| formula | space group | system | method | remark | result | experiment |
|---|---|---|---|---|---|---|
| orthorhombic Mg₂OS | No. 59 | neutral interstitial H, 32-atom cell, from the pure elements | DFT-LDA | doubtful: it includes the strain energy of another functional's geometry | formation energy E_f 3.0 eV | - |
| tetragonal RhNiCu₄ (110) | No. 123 | 5.4 Å film | mBEEF | doubtful | density of states within about 0.2 eV of the Fermi energy 0.742 states/eV per atom | - |
| rhombohedral LaYAsSb | No. 160 | neutral Sb self-interstitial, 28-atom cell | DFT-LDA | - | density of states within about 0.4 eV of the Fermi energy 0.265 states/eV per atom | - |
| rhombohedral MgHfO₃ | No. 148 | - | HSEsol | - | theoretical E_gap 6.6 eV | - |
| MgCd2O3 | Cc | (010) surface, 10.4 Å film | DFT (PBEsol) | - | electron affinity (EA) 4.6 eV | - |
| Ti2CrAg | P4/mmm | (110) surface, 6.4 Å film | DFT (PBEsol) | - | electron work function 4.3 eV | - |
| Mo2Si3C5 | Imm2 | - | DFT (PBEsol) | - | V/N 11 A^3/atom | - |
| trigonal SrAuSi | No. 156 | neutral Si vacancy, 54-atom cell | WC | - | density of states within about 0.4 eV of the Fermi energy 0.525 states/eV per atom | - |
| tetragonal ZrZnGa₂ | No. 123 | - | PET-OMat-S (machine-learned potential) | - | C44 51.78 GPa; VRH Poisson's ratio 0.263; longitudinal wave speed c_L in a polycrystal 4.856 km s⁻¹; transverse sound velocity v_t of the polycrystalline aggregate 2.754 km s⁻¹; Debye temperature Θ_D from the average sound velocity 355.0 K | - |
| tetragonal ZrNbN (110) | No. 129 | 9.3 Å film | r2SCAN meta-GGA | - | average nearest-neighbor distance 2.175 Å; geometric slab thickness excluding atomic radii 7.193 Å; minimum atomic pair distance r_min 2.123 Å | - |
| ScRh4Ga3 | Pmmm | neutral Rh-on-Ga antisite (next to 4 Ga, 8 Rh and 2 Sc), 32-atom cell, from the pure elements | DFT (PBEsol) | - | formation energy E_f 1.7 eV | - |
| pseudobrookite Sc₂TiO₅ (001) | - | 10.0 Å film | HSE12s | - | theoretical minimum direct band gap 5.869 eV | - |
| hexagonal CaLaRh₄In₂ (112̄0) | No. 187 | 11.3 Å film | DFT (PBEsol) | - | electron work function 3.6 eV | - |
| orthorhombic In₃PAs₂ (100) | No. 44 | 6.4 Å film | HSE06 hybrid DFT | - | theoretical E_gap 1.1 eV | bulk In3PAs2 (alloy, F-43m): band gap = 0.7 eV (0 K, transmission edge and photoluminescence) |
| Na2TiNi2S4 | C2/m | - | SevenNet-0 (machine-learned potential) | - | softest optical mode frequency at q = 0 (negative if unstable) 68.11 cm-1 | - |
| orthorhombic CuCoTiSe₄ | No. 74 | - | DFT (PBEsol) | - | heat of formation -0.6 eV/atom | - |
| cubic Y₆Al₂C (111) | No. 225 | 16.6 Å film | HISS | - | theoretical E_gap 0.0 eV | - |
| rhombohedral Ti₂GaC (112̄0) | No. 160 | 6.1 Å film | PET-OMAD-S (machine-learned potential) | - | surface energy σ 2.4 J m-2 | - |
| triclinic Zn₆SiGe₂O₁₂ | No. 1 | - | DFT (PBEsol) | - | average electronic part of the relative permittivity 3.489; polarization-averaged long-wavelength refractive index 1.868 | - |
| orthorhombic Ir₃CoSi₂ | No. 26 | neutral Ir vacancy (next to 8 Ir and 5 Si), 24-atom cell, from the pure elements | r2SCAN meta-GGA | - | formation energy E_f 1.0 eV | - |
| Y3In3Ga2N8 | Pm | - | HSE06 hybrid DFT | - | theoretical widest band gap in the vicinity of the Fermi level 1.746 eV; theoretical ε(lowest unoccupied) − ε(highest occupied) 1.746 eV | - |
| tetragonal Sr₂Pd | No. 140 | - | DFT-LDA | doubtful: it includes the strain energy of another functional's geometry | heat of formation -0.4 eV/atom | - |
| MnCl4 | P2/c | neutral Cl vacancy (1-fold site), 30-atom cell, Cl-rich | DFT-LDA | doubtful: it includes the strain energy of another functional's geometry | formation energy E_f 1.1 eV | - |
| NiAs-type SnCu | No. 194 | Si on the Sn site, 1 in 16 | BEEF-vdW | - | density of states within about 0.4 eV of the Fermi energy 0.374 states/eV per atom | - |
| In₇GaSe₈ | - | neutral In vacancy (site 3 of 3) in a sheet, 32-atom cell | r2SCAN meta-GGA | - | thickness between the outermost atoms 5.928 Å; average outward movement of the atoms coordinating the defect site -0.611 Å; maximum change in position of a host atom 1.169 Å | - |
| Pt10SeS7 | P1 | - | r2SCAN meta-GGA | - | theoretical E_gap 0.0 eV | - |
| D022 TaAl₃ | - | As on the Al site (site 2 of 2), 1 in 27 | r2SCAN meta-GGA | - | ΔE_sub 1.4 eV | - |
| cubic MnAl₁₂ | No. 204 | Pd on the Al site, 1 in 24 | mTASK | - | density of states within about 0.4 eV of the Fermi energy 0.317 states/eV per atom | - |
| NaTaOCl4 | C2/m | - | optB88-vdW | - | electron effective mass 1.11 mₑ | - |
| orthorhombic Zn₃Ga₂Ge₃N₈ | No. 35 | In on the Ge site (site 2 of 2), 1 in 6 | DFT (PBEsol) | - | ΔE_sub 1.4 eV | - |
| tetragonal Ba₃Sc₂Cu₂O₅S₂ | No. 139 | neutral Sc-on-Cu antisite, 28-atom cell | LDA+U | doubtful | net magnetic moment of the simulation cell (spin only) 0.331 μB; largest atomic spin magnetic moment 0.144 μB | - |
| In₂Si₂Te₅S | - | two-dimensional (2D) nanosheet | GW (G0W0@r2SCAN) | - | theoretical E_gap 2.0 eV | - |